{"formula": "Ca₂Rh₃Sb", "sg": "R-3m, rhombohedral", "xc": "r2SCAN+D3(BJ)", "cell volume per atom [A^3/atom]": 19}
{"formula": "CaAuSb", "sg": "Amm2, orthorhombic", "expt.": "CaAuSb (P63/mmc): volume 23.85 Å³/atom (diffraction)", "xc": "PET-OMAD-S (machine-learned potential)", "cell volume per atom [A^3/atom]": 25}
{"formula": "ordered Sr₀.₅Ca₀.₅O", "sg": "P4/mmm, tetragonal", "xc": "MACE-MPA-0 (machine-learned potential)", "cell volume per atom [A^3/atom]": 16}
{"formula": "Sc₄SiO₈", "sg": "C2/m, monoclinic", "xc": "DFT (PBEsol)", "cell volume per atom [A^3/atom]": 11}